HSE06 hybrid DFT predicts that CaSnGeO5 (C2/c) has a theoretical electronic band gap of 4.53 eV. HSE06 hybrid DFT predicts that Mg6AsPN2 (Imm2) has a theoretical electronic band gap of 2.36 eV. HSEsol predicts that Zn2Ga2S5 (P1) has a theoretical electronic band gap of 2.81 eV. HSE06 with spin-orbit coupling gives LiBiTeSe (R3m) a theoretical electronic band gap of 0.63 eV. HSE06 hybrid DFT predicts that AlSiCN (Pmn21) has a theoretical electronic band gap of 4.02 eV. GW (G0W0 from r2SCAN) predicts that K2Li4O3 (I4/mmm) has a theoretical electronic band gap of 5.87 eV. DFT (PBEsol) gives Cs3CuWSeS4 (P21/m) a theoretical electronic band gap of 0.74 eV. HSE06 hybrid DFT predicts that Gd(CN2)F (Pnma) has a theoretical electronic band gap of 4.58 eV. r2SCAN+rVV10 predicts that Ac2AgS (Cmcm) has a theoretical electronic band gap of 0.00 eV. HSE06 hybrid DFT predicts that Ba4SiTe2 (I-42d) has a theoretical electronic band gap of 1.06 eV. Experimentally, PrFe4As12 (Im-3) has a band gap of 0 eV (filled skutterudite, a metal, no gap). r2SCAN meta-GGA gives PrFe4As12 (Im-3) (remark: 4f levels left out) a theoretical electronic band gap of 0.00 eV. HSE06 hybrid DFT predicts that Mg3HfBe2B26 (C2) has a theoretical electronic band gap of 1.41 eV. HSE06 hybrid DFT predicts that LiZnSb (F-43m) has a theoretical electronic band gap of 1.14 eV. r2SCAN meta-GGA gives Co15Ni2Sn (P4/nmm) a theoretical electronic band gap of 0.00 eV. HSE06 hybrid DFT gives Gd17Bi7O36 (P3m1) a theoretical electronic band gap of 3.52 eV. HSE06 hybrid DFT gives Tl3InO6 (Ibca) a theoretical electronic band gap of 0.64 eV. HSE06 hybrid DFT gives CdNiF6 (R-3) a theoretical electronic band gap of 3.97 eV. HSEsol gives SrAg15ZnGa8Al7Se32 (P-4) a theoretical electronic band gap of 1.61 eV. Experiment gives MgNb2O6 (Pbcn) an optical gap of 4.2 eV (single crystal, 15 K, optical absorption edge). HSE06 hybrid DFT gives MgNb2O6 (P-3) a theoretical electronic band gap of 4.98 eV. HSE06 hybrid DFT gives K6MnSe4 (P63mc) a theoretical electronic band gap of 2.53 eV. HSE06 hybrid DFT gives CsBa2La4Al3Ti2Ta2O22 (Cmcm) a theoretical electronic band gap of 3.41 eV. HSE06 hybrid DFT gives LiPb3SiS4Br3 (P63) a theoretical electronic band gap of 3.71 eV. As measured, WO3 (monoclinic, P21/c) has a band gap of 2.79 eV (powder, sheet-like crystals with predominant {002} facets). HSE06 hybrid DFT gives WO3 (P6mm) a theoretical electronic band gap of 3.75 eV. HSE06 hybrid DFT predicts that PbCu2O4 (I41/a) has a theoretical electronic band gap of 0.00 eV.